Benchmark for stannite-type Cu2CoSnSe4

Bulk modulus
- calculated, r²SCAN: 64.9 GPa
- expt.: 51.2 GPa (stannite, ceramic, 300 K, ultrasonic)

Mean speed of sound
- calculated, r²SCAN: 2.43 km/s
- expt.: 2.226 km/s (polycrystal, 97% dense, ultrasonic)

Volume
- calculated, SevenNet-l3i5 (machine-learned potential): 23 Å³/atom
- calculated, PBEsol: 21.78 Å³/atom
- calculated, PET-OMat-S (machine-learned potential): 23.22 Å³/atom
- calculated, r²SCAN: 22.64 Å³/atom
- calculated, PBE: 23.05 Å³/atom
- calculated, r2SCAN+rVV10: 22.31 Å³/atom
- expt.: 22.72 Å³/atom (diffraction)